monoclinic sodium zinc oxide Na2ZnO2 in P2_1/c by SevenNet-l3i5 (machine-learned potential) => V/N 13.7 Å^3/atom
trigonal NbWS2Se2 in P3m1, -1.5% biaxial strain in the (0001) plane by GFN1-xTB (tight binding) => V/N 17.1 Å^3/atom
tetragonal Gd-Cu-Zn compound Gd6Cu7Zn16 in I-42m by PBE+U => V/N 17.3 Å^3/atom
monoclinic MgSiO3 in Cm, at 5 GPa by MACE-MPA-0 (machine-learned potential) => V/N 9.7 Å^3/atom [observed: MgSiO3 (Pbca) at ambient pressure: volume 10.41 Å³/atom (diffraction)]
TaSi4C3Ge2 in P3m1 by GFN1-xTB (tight binding) => V/N 14.6 Å^3/atom
trigonal CrWS2Se2 in P3m1, -2% biaxial strain in the (0001) plane by PET-MAD-S 1.6+D3(BJ) (machine-learned potential) => V/N 17.9 Å^3/atom
orthorhombic InGa2P2As in Imm2 by PBEsol => V/N 22.5 Å^3/atom
hexagonal tungsten sulfide WS2 in P6_3/mmc, -2% biaxial strain in the (0001) plane by PBE+D3(BJ) => V/N 16.8 Å^3/atom [observed: unstrained WS2 (P63/mmc): volume 17.68 Å³/atom (diffraction)]